First-principles data

formula; space group; case; theory; remark; result; experiment
russellite Bi2WO6; -; -; HSE06 with spin-orbit coupling; -; "single-axis share of the spin texture at the conduction band minimum in HSE06 99 %; CB-edge spin splitting Δc from HSE06 183 meV; HSE06+SOC band gap 3.31 eV; spin splitting at the top of the valence band with the HSE06 hybrid functional 7 meV; HSE06 k-linear spin-splitting coefficient at the VBM 0.03 eV Å; HSE06 linear spin-splitting constant α_CBM 0.65 eV Å"; -
Sr4SnTe5; R-3m; -; r2SCAN+rVV10; -; E_f -1.66 eV/atom; -
GdFeO3; Pnma, no. 62; -; HSE06 hybrid DFT; -; "calculated lowest direct bandgap 3.63 eV; calculated Eg^SOC 3.63 eV"; band gap 2.18 eV (powder, UV-vis diffuse reflectance)
LaHTe; P-6m2, no. 187; temperature: 900, bands: hse06, carriers: electrons, doping: 19; AMSET without the carriers' screening of phonons (r2SCAN's bands fitted to HSE06's, with spin-orbit coupling); -; "n-type Seebeck coefficient S (10¹⁹ cm⁻³, 900 K, AMSET) -289 μV/K; (S²σ)_max (n-type, T = 900 K, AMSET) 16.3 μW/(cm K²); n-type PF_max at 900 K (AMSET, best axis) 34.2 μW/(cm K²); AMSET n-type PF_best/PF_worst at 900 K and the optimal doping for the best axis 3.3; maximum figure of merit zT under electron doping at 900 K using an assumed lattice thermal conductivity 0.48"; -
CaCoTi2O6; R3, no. 146; -; HSE06, on the structure from r2SCAN+U; -; electronic contribution to the dielectric constant 4.62; -
orthorhombic Sr2Si; Pnma; -; r2SCAN meta-GGA; -; net spin moment 0.00 Bohr magnetons per atom; -
BeGaBO4; R-3; -; r2SCAN meta-GGA; -; bulk modulus K 172 GPa; -
Cs2HfWB2O9; C2221; -; r2SCAN meta-GGA; -; "electronic contribution to the dielectric constant 2.69; min ω_opt(Γ) 22 1/cm; ω_max(Γ) with LO–TO splitting 1428 1/cm"; -
ZnBe15O16; P-4m2, no. 115; -; r2SCAN meta-GGA; -; bulk modulus K 219 GPa; -
Na2Si3B12; P4_2/mmc, no. 131; -; r2SCAN+rVV10; -; bulk modulus K 153 GPa; -
GaSnSbO6; P42nm; -; DD-r2SCANH with spin-orbit coupling; -; calculated VBM–CBM gap 4.19 eV; -
Sc3Hf3Os4Ir2; Pmm2, no. 25; -; r2SCAN meta-GGA; -; "G-modulus 109 GPa; Young's modulus (Y) 277 GPa"; -
SiAs2O7; P63/m; -; HSE06 hybrid DFT; -; "calculated lowest direct bandgap 5.54 eV; mass per unit volume 3.73 g/cm3; decomposition energy (negative if stable) 43 meV per atom"; -
Ag3InGa2Se6; I-4, no. 82; -; AMSET without the carriers' screening of phonons (r2SCAN's bands fitted to HSE06's, with spin-orbit coupling); -; "n-type carrier mobility at 600 K computed with AMSET 227 cm²/Vs; (S²σ)_max (n-type, T = 600 K, AMSET) 5.3 μW/(cm K²); n-type Seebeck coefficient S (10¹⁹ cm⁻³, 600 K, AMSET) -142 μV/K; maximum figure of merit zT under electron doping at 600 K using an assumed lattice thermal conductivity 0.26; AMSET-calculated n-type mobility at 600 K along the axis with the second-highest mobility 225 cm²/Vs; polar optical phonon scattering rate of electrons in the pure crystal at 600 K 53.4 per ps"; -
K2GeH3; P3m1, no. 156; (01-12) facet; r2SCAN meta-GGA; -; γ_surf 0.12 J/m2; -
Rb2Ba2Mg7Ga4F24; Fd-3m, no. 227; -; r2SCAN meta-GGA; -; calculated VBM–CBM gap 4.85 eV; -
Zn5Ni2O9; I4_1/acd, no. 142; -; r2SCAN+U; -; "mass per unit volume 6.08 g/cm3; decomposition energy (negative if stable) 114 meV per atom"; -
Ca2InGa2GeSi2O12F; P2_1/m, no. 11; -; r2SCAN meta-GGA; -; mean atomic volume 11.8 Å³/atom; -
Cd3Si6As8; P4_332, no. 212; (210) facet; r2SCAN+rVV10; perhaps lowered by a distortion; γ_surf 0.93 J/m2; -
brannerite CdV2O6; -; -; r2SCAN+U; -; bulk modulus K 87 GPa; -
PdGa2; Fm-3m, no. 225; -; r2SCAN meta-GGA; -; E_f -0.44 eV/atom; -
MgSb2Se4; R-3m, no. 166; -; r2SCAN meta-GGA; -; bulk modulus K 27 GPa; -
Sc3GeS2; Immm, no. 71; -; r2SCAN meta-GGA; -; "mass per unit volume 3.99 g/cm3; decomposition energy (negative if stable) -11 meV per atom; cohesive energy 5.41 eV/atom; density of states at the Fermi level 0.29 per eV per atom"; -
Mg4HgCd2ZnSb16; P1; -; Boltzmann equation in r2SCAN+rVV10; -; "proportion of κL due to wave-like phonon tunnelling at 300 K (Boltzmann equation, r2SCAN) 35.19 %; ratio of largest to smallest principal lattice thermal conductivity at 300 K from the phonon Boltzmann equation at the r²SCAN level 1.82; r2SCAN BTE phonon thermal conductivity κph in the direction of poorest heat conduction at 300 K 0.31 W/(m·K); mean relative phonon linewidth at 300 K (BTE, r2SCAN) 3.71 %; isotropic average of the lattice thermal conductivity tensor at 300 K (Boltzmann transport, r2SCAN meta-GGA) 0.41 W/(m·K)"; -